DFT results

When alpha-chromium metal is calculated with MS2, the v_L is 7.01 km s⁻¹, the speed of sound (shear) is 4.52 km s⁻¹ and the T_Debye is 641 K. Experimentally, it has a longitudinal speed of sound of 6608 m/s (293 K), a transverse speed of sound of 4005 m/s (293 K) and a Debye temperature of 630 K (calorimetric, low-temperature limit).

When wurtzite indium(III) nitride in P63mc, no. 186 is calculated with vdW-DF3-opt2, the v_L is 5.41 km s⁻¹, the speed of sound (shear) is 2.78 km s⁻¹ and the T_Debye is 370 K. In experiments on InN (P63mc), the Debye temperature is 660 K (wurtzite, calorimetric, calorimetry).

We ran GGA-PBEsol on GdRh2Si2 in I4/mmm and found that its v_L is 5.84 km s⁻¹, its speed of sound (shear) is 3.36 km s⁻¹ and its T_Debye is 438 K.

We ran OFR2 on Pb (metallic lead) in Fm-3m, no. 225 and found that its v_L is 2.39 km s⁻¹, its speed of sound (shear) is 1.01 km s⁻¹ and its T_Debye is 108 K. In experiments on it, the longitudinal speed of sound is 2.16 km/s (polycrystal, 295 K), the transverse speed of sound is 690 m/s (polycrystal, 293 K, isotropic, unbounded solid) and the Debye temperature is 88 K (fcc, 298 K).